Li2 Se4 Si1 Zn1 [Pc] was studied in HSE06 with spin-orbit coupling, where its αR (CBM, HSE06) equals 0.08 eV Å, its fraction of the CBM spin texture along a single axis (HSE06) equals 52 %, its overall weight of one spin axis in the CB-edge spin texture with the HSE06 hybrid functional equals 52 %, its valley splitting Δv of the valence band edge at the HSE06 level equals 0.000 meV and its difference between the minimum direct gap and the fundamental gap (HSE06+SOC) equals 0.11 eV. Ca5 Ge2 Si8 Y2 [Amm2] was studied in r²SCAN, where its formation enthalpy equals -0.6 eV/atom. Within r²SCAN, Bi1 Ca2 Ge2 [Immm] (without spin polarization) is found to have a formation enthalpy of -0.6 eV/atom. Y2RuPtGa2 [Pmn21] was studied in GGA-PBE, where its total magnetic moment per atom equals 0.0 Bohr magnetons per atom. Within r2SCAN+D4, Bi2 Ge2 Se4 Te1 [P-3m1] is found to have a volumetric mass density of 6.86 g/cc and an E_hull (compound itself excluded from the hull) of 50 meV atom⁻¹. Within r²SCAN, B1 C3 Ir1 W4 [P63mc] is found to have a total magnetic moment per atom of 0.0 Bohr magnetons per atom. Co2 Mg1 O4 [Imma] was studied in r²SCAN, where its total magnetic moment per atom equals 0.0 Bohr magnetons per atom. Within HSE, Cd1 Na2 Se2 [C2/m] is found to have a total magnetic moment per atom of 0.0 Bohr magnetons per atom. Measurements on KCuF3 (I4/mcm) find an ordered moment of 0.49 μB (for Cu, neutron diffraction). type-a KCuF3 was studied in r2SCAN+rVV10, where its largest atom-resolved magnetic moment equals 0.73 μB, its magnetization equals 0.00 T and its magnetic energy difference ΔE = E_other − EFM (lowest-energy other order) equals -51 meV per magnetic atom. Within r²SCAN, Ca1 O5 Si1 Ta1 [C2/c] is found to have a total magnetic moment per atom of 0.0 Bohr magnetons per atom. Cu1 Li5 O3 [Cmme] was studied in r²SCAN, where its atomic volume equals 9 Å³ per atom. Al1 F5 Tl2 [P4/mmm] was studied in HSE, where its theoretical Eg equals 4.2 eV. Within r²SCAN, Co1 Ni1 P1 [Pnma] is found to have an atomic volume of 11 Å³ per atom. Within the RPA on formation and cohesion (on PBEsol's orbitals), CsCl-type ScCu is found to have a formation energy in the random phase approximation of -0.28 eV/atom and an E_coh (RPA) of 3.70 eV/atom. Within r2SCAN+rVV10, Al1 Ba2 Sc1 Se1 Te4 [Cmc21] is found to have a volumetric mass density of 5.13 g/cc and a cohesive energy per atom of 4.36 eV/atom. When O3 V2 (R-3c) is measured, the volume is 9.91 Å³/atom (diffraction). Within GGA-PBE, O3 V2 [Cmc21] is found to have an atomic volume of 16 Å³ per atom. Al2 Cl8 Cu1 [P21/c] was studied in r²SCAN, where its volumetric mass density equals 2.19 g/cc, its E_hull (compound itself excluded from the hull) equals 13 meV atom⁻¹ and its cohesive energy per atom equals 3.44 eV/atom. In the lab, Mn3O4 (hausmannite, I41/amd) shows an ordered moment of 3.17 μB (for Mn, 29 K, octahedral B' site). Within r²SCAN, Mn3O4 [Cmcm] is found to have a largest atom-resolved magnetic moment of 4.13 μB and an abs(P(EF)) of 100 %. Cr1 K1 O7 V2 [P2/c] was studied in r2SCAN+U, where its volumetric mass density equals 3.84 g/cc and its E_hull (compound itself excluded from the hull) equals 2 meV atom⁻¹. Within r2SCAN+U, Cs3 Ni1 O6 [P-1] is found to have a theoretical Eg of 0.6 eV. Within r2SCAN+rVV10, KSiF5·H2O [Cmme] is found to have a volumetric mass density of 2.62 g/cc, an E_hull (compound itself excluded from the hull) of 3 meV atom⁻¹ and a cohesive energy per atom of 4.51 eV/atom. Within PBEsol+DMFT at 600 K with a fixed double counting, paramagnetic, PuNi3-type YNi3 (double counting: fixed, kelvin: 600) is found to have a charge gap of the paramagnetic DMFT solution of 0.0 eV, a DFT+DMFT mass enhancement factor of 1.6, a DMFT electronic specific heat coefficient per formula unit of 18.2 mJ/(mol K²), a largest long-lived local moment along one axis in paramagnetic DMFT of 0.1 μB and a highest DMFT-calculated instantaneous local moment along the quantization axis of 1.02 μB. Ag2 Br6 Te1 [R-3] was studied in r2SCAN+D4, where its volumetric mass density equals 5.12 g/cc and its E_hull (compound itself excluded from the hull) equals 5 meV atom⁻¹. Within r²SCAN, Ag1 Pd2 Se4 Sn1 [P-3m1] is found to have an incompressibility of 82 GPa.